First-principles data

PBE+D4 run on rhombohedral LiInAsCl in R3m, (11-20) surface, 4.2 Å thick layer finished: valence band maximum below the vacuum level = 5.4 eV
HSE03 run on tetragonal Mg4SiGe in P4/mmm, (101) surface, 10.9 Å thick layer finished: valence band maximum below the vacuum level = 3.4 eV
SCAN run on CaAl2Ga2O7 in P-1 (remark: doubtful) finished: hole effective mass (harmonic mean over directions) = 1.795 m₀
r2SCAN+rVV10 run on 2H-molybdenum(IV) telluride finished: formation enthalpy = -0.3 eV atom⁻¹ [lab value: MoTe2 (P21/m): formation enthalpy -84 kJ/mol (powder, 298.15 K, quoted from O'Hare and Hope)]